With GGA-PBE, we obtain for Cr2Nb3N5 (C2/m) (remark: without LO-TO splitting) a highest zone-center phonon frequency of 563 cm⁻¹.
Calculations on HfCsF3 (Pm-3m) with PET-OMat-S (machine-learned potential) (remark: without LO-TO splitting) yield a highest zone-center phonon frequency of 285 cm⁻¹.
With LDA, we obtain for zinc-blende GaN (F-43m) (remark: without LO-TO splitting) a highest zone-center phonon frequency of 552 cm⁻¹. In experiments on GaN (F-43m), the highest zone-centre phonon is 552 cm⁻¹.
With rVV10, we obtain for ordered PbS0.5Se0.5 (P4/nmm) (remark: without LO-TO splitting) a highest zone-center phonon frequency of 180 cm⁻¹.
With GGA-PBEsol, we obtain for ordered In0.75Ga0.25P (I-43m) (remark: without LO-TO splitting) a highest zone-center phonon frequency of 301 cm⁻¹.
Calculations on ordered Hg0.5Zn0.5Te (P3m1) (+1% [0001] uniaxial strain) with GGA-PBE (remark: without LO-TO splitting) yield a highest zone-center phonon frequency of 167 cm⁻¹.
With PET-OMat-S (machine-learned potential), we obtain for NbHf2VO8 (I-4) (remark: without LO-TO splitting) a highest zone-center phonon frequency of 761 cm⁻¹.
Calculations on BaPI (Cc) ((010) in-plane biaxial strain of +2.4%) with PET-OMat-S (machine-learned potential) (remark: without LO-TO splitting) yield a highest zone-center phonon frequency of 172 cm⁻¹.
Calculations on antifluorite Mg2Si (with the lattice vectors of Mg2Ge) with MS2 (remark: without LO-TO splitting) yield a highest zone-center phonon frequency of 271 cm⁻¹. In experiments on unstrained Mg2Si (Fm-3m), the highest zone-centre phonon is 266.9 cm⁻¹ (300 K, infrared-active TO mode).
Calculations on Ca2Sr2Sb2O (Imm2) with GGA-PBE (remark: without LO-TO splitting) yield a highest zone-center phonon frequency of 345 cm⁻¹.
Calculations on B1 InN with WC (remark: without LO-TO splitting) yield a highest zone-center phonon frequency of 276 cm⁻¹. When InN (F-43m) is measured, the highest zone-centre phonon is 457 cm⁻¹ (film, Raman scattering).
Calculations on ZnRhY2 (P4/mmm) ((001) in-plane biaxial strain of -1.5%) with MACE-MPA-0 (machine-learned potential) (remark: without LO-TO splitting) yield a highest zone-center phonon frequency of 146 cm⁻¹.
With GGA-PBEsol, we obtain for SnGe (F-43m) (remark: without LO-TO splitting) a highest zone-center phonon frequency of 226 cm⁻¹.
With LAK, we obtain for BeTeO4 (I-4) (remark: without LO-TO splitting) a highest zone-center phonon frequency of 848 cm⁻¹.
With PET-MAD-S 1.6 (machine-learned potential), we obtain for B1 SiC (+3% biaxial (001) strain at constant perpendicular cell length) (remark: without LO-TO splitting) a highest zone-center phonon frequency of 429 cm⁻¹. In the lab, unstrained SiC (3-layer polytype, F-43m) shows a highest zone-centre phonon of 795 cm⁻¹ (Raman).
Calculations on Bi2S3 (R-3m) with r²SCAN+D3(BJ) (remark: without LO-TO splitting) yield a highest zone-center phonon frequency of 271 cm⁻¹.